chalcopyrite GaCuS₂ in I-42d, on the r2SCAN structure by r²SCANh => calculated bandgap energy 1.98 eV; vs experimental value: band gap = 2.38 eV (chalcopyrite, 298 K)
In₂Na₂SiS₆ in Cc, on the r2SCAN structure by r²SCAN0 => calculated bandgap energy 4.43 eV; vs experimental value: band gap = 3.27 eV (monoclinic)
potassium red bronze (Mo₃KO₉) by optB88-vdW => calculated bandgap energy 0.67 eV
minium (Pb₃O₄), on the r2SCAN structure by G0W0 from HSE06 => calculated bandgap energy 2.80 eV; vs experimental value: band gap = 2.14 eV (red lead)
B2 CsBr, on the r2SCAN+rVV10 structure by an optimally tuned hybrid with spin-orbit coupling => calculated bandgap energy 7.41 eV; vs experimental value: band gap = 7.3 eV
PbVO3Cl in Pnma by PBEsol => calculated bandgap energy 2.03 eV; vs experimental value: band gap = 2.25 eV (powder, diffuse reflectance)
eitelite Na₂MgC₂O₆ by BEEF-vdW => calculated bandgap energy 4.65 eV
NaCl-type KBr by r²SCAN0 => calculated bandgap energy 6.65 eV; vs experimental value: band gap = 7.6 eV
tistarite (Ti₂O₃) by HSEsol => calculated bandgap energy 1.41 eV; vs experimental value: band gap = 0.2 eV (corundum, approximate, semiconducting phase below 390 K)
cubic Tl₂Cd₂S₃O₁₂ by HSEsol => calculated bandgap energy 5.99 eV
CsCl-type CsI, on the r2SCAN+rVV10 structure by HSE06, changed by as much as spin-orbit coupling changes the semilocal one => calculated bandgap energy 4.72 eV; vs experimental value: band gap = 6.4 eV (B2 (CsCl type), at zero pressure)
NaCl-type BaSe, on the r2SCAN+rVV10 structure by HSE06 => calculated bandgap energy 2.81 eV; vs experimental value: band gap = 3.7 eV
ZrGeTe4 in Cmc21, on the r2SCAN+rVV10 structure by HSE06 with spin-orbit coupling => calculated bandgap energy 0.63 eV; vs experimental value: optical gap = 0.5 eV (roughly, an indirect gap, at room temperature, from a Tauc plot, on bulk flakes)
NaCl-type LaP, on the r2SCAN structure by r²SCAN0 => calculated bandgap energy 0.90 eV
iodargyrite (AgI) by HSEsol => calculated bandgap energy 2.38 eV; vs experimental value: band gap = 2.8 eV (wurtzite, 300 K)
Tl₃AsSe₃ in R3m by PBE+D3 => calculated bandgap energy 0.46 eV; vs experimental value: band gap = 1.3 eV
InTlP₂Se₆ in P-1, on the r2SCAN+rVV10 structure by CAM-B3LYP => calculated bandgap energy 4.64 eV
calomel (HgCl), on the r2SCAN+rVV10 structure by r²SCAN0 => calculated bandgap energy 4.23 eV; vs experimental value: band gap = 3.5 eV
matlockite-type BiOI, on the r2SCAN+rVV10 structure by LC-ωPBE => calculated bandgap energy 6.77 eV; vs experimental value: band gap = 1.86 eV
Ti₄O₇ in P-1 by BEEF-vdW => calculated bandgap energy 0.00 eV; vs experimental value: Ti4O7 (phase not stated): optical gap = 0.25 eV (low-temperature phase, absorption onset near 5 um, optical absorption onset)
TiCu₂Rb₂S₄ in P4₂/mcm, on the r2SCAN structure by B3LYP => calculated bandgap energy 3.05 eV; vs experimental value: optical gap = 2.19 eV (at an unstated temperature, from optical measurements)
ilmenite BiNaO₃ in R-3, on the r2SCAN structure by HSE06 => calculated bandgap energy 2.63 eV; vs experimental value: band gap = 2.62 eV
monoclinic CrCl₃, on the r2SCAN+U+rVV10 structure by r²SCAN0 => calculated bandgap energy 5.09 eV; vs experimental value: optical gap = 3.1 eV (monoclinic layered, optical transmission)
rutile MgF₂, on the r2SCAN structure by DD-r²SCANH => calculated bandgap energy 13.74 eV; vs experimental value: band gap = 12.4 eV (reflectance)
wurtzite ZnO by B3LYP => calculated bandgap energy 2.78 eV; vs experimental value: band gap = 3.3 eV (adamantine, 300 K)
Ce3Ga3Ge2O10S3 in P-62c by rVV10 => calculated bandgap energy 0.00 eV
orthorhombic Ni₃La₄O₁₀ in Cmce by rVV10 => calculated bandgap energy 0.00 eV
GdCd₄O₁₀B₃ in Cm by r²SCAN+D3 => calculated bandgap energy 2.66 eV
AgTlTe₂ in I-4m2 by r²SCAN, corrected for spin-orbit coupling => calculated bandgap energy 0.00 eV; vs experimental value: AgTlTe2 (phase not stated): band gap = 0.6 eV
beta-SnAg₈Se₆ by vdW-DF2 (remark: it relaxed far from the starting structure) => calculated bandgap energy 0.00 eV; vs experimental value: band gap = 0.8 eV (powder, optical absorption)
Tl2O in R-3m by LAK => calculated bandgap energy 1.11 eV
CaSiN₂ in Pbca, on the r2SCAN structure by HSE06 => calculated bandgap energy 4.75 eV; vs experimental value: optical gap = 4.5 eV (at an unstated temperature, by diffuse reflectance)